First-principles data

Within PBEsol, In2GaSbAs2 [P3m1] (-1.6% uniaxial strain along [0001]) is found to have a volume per atom of 28.3 A^3/atom.
Within PBE, HfWTe8 [P422] is found to have a volume per atom of 30.6 A^3/atom.
AlSb [P4/nmm] was studied in LDA, where its volume per atom equals 22.0 A^3/atom. Experimentally, AlSb (F-43m) has a volume of 28.86 Å³/atom (diffraction).
Within LDA, B6P [R-3m] (at 3 GPa) is found to have a volume per atom of 8.4 A^3/atom.
Within MACE-MPA-0 (machine-learned potential), Sn3ZnO4 [Cmmm] is found to have a volume per atom of 15.1 A^3/atom.
Within PBEsol, Zr3Al3C5 [P63/mmc] is found to have a volume per atom of 12.0 A^3/atom.
Within PBEsol, Ga4InP3As2 [Cm] is found to have a volume per atom of 22.1 A^3/atom.
TiNbO4 [I-4m2] was studied in r2SCAN, where its volume per atom equals 12.4 A^3/atom.